orthorhombic RbSeO2F [Ama2, No. 40] was studied in r2SCAN, where its net magnetic moment equals 0.00 μB per atom.
Within PBEsol, CsCl-type LuPd [Pm-3m] is found to have a density of 12.01 g/cm³ and a states at Fermi level of 0.54 per eV per atom.
Within r2SCAN, cubic CaBi intermetallic [Pm-3m, No. 221] is found to have a formation energy of -0.80 eV per atom.
Bi2SI [R-3m] was studied in r²SCAN+rVV10, where its net magnetic moment equals 0.00 μB per atom.
orthorhombic mercuric oxide was studied in HSE06, where its theoretical band gap equals 2.53 eV. Experimentally, it has a band gap of 2.2 eV (at an unstated temperature).
Within r²SCAN+rVV10, monoclinic lanthanum bismuth sulfide LaBi3S6 [P21/m, No. 11] is found to have a static dielectric constant of 35.0.
tetragonal KGa3 intermetallic [I-4m2, No. 119] was studied in r2SCAN, where its theoretical Kane energy of the transition across the least direct gap equals 0.28 eV and its theoretical height of the onset of absorption above the band gap equals 0.11 eV.
Within r²SCAN+D4, averaged at 300 K, 2H-molybdenum disulfide is found to have a mean hole mass of 0.76 mₑ. In experiments on MoS2 (P63/mmc), the hole mass is 0.8 m_e (2H, in the basal plane, 20 K, ARPES).
Na3Al3(BO3)4 [F-43c] was studied in r²SCAN, of the electrons alone, at long wavelengths, where its refractive index equals 1.435 and its birefringence equals 0.000.
B2 PdBe [Pm-3m] was studied in r2SCAN, where its formation energy equals -0.58 eV per atom.
Within r2SCAN, orthorhombic LiFe2Al3 intermetallic [Pmmm, No. 47] is found to have a volume of 13.1 Å³ per atom.
tetragonal ReNCl4 (rhenium nitride tetrachloride) [I4, No. 79] was studied in rev-vdW-DF2, where its formation energy equals -0.58 eV per atom.
Within phonons alone in r²SCAN, at 300 K, Ni6SiSb [P4/mmm] is found to have a mean free path of electrons at 300 K in r2SCAN of 8.4 nm.
Within PBEsol, hexagonal Sr4Cu3Ga intermetallic [P-6m2, No. 187] is found to have a formation energy of -0.15 eV per atom.
Within r2SCAN, cubic PtZnSn intermetallic [F-43m, No. 216] is found to have a share of sunlight that a flat surface absorbs of 23 %, a plasmonic quality −ε1/ε2 at 633 nm of 3.08, a reflectance at 633 nm of 85 % and a transmittance of daylight through a film 10 nm thick of 57 %.
Within r2SCAN, orthorhombic thallium copper hafnium sulfide TlCuHfS3 [Cmcm, No. 63] is found to have a density of 7.00 g/cm³, an energy above competing phases of -66 meV/atom and a cohesive energy of 4.70 eV/atom.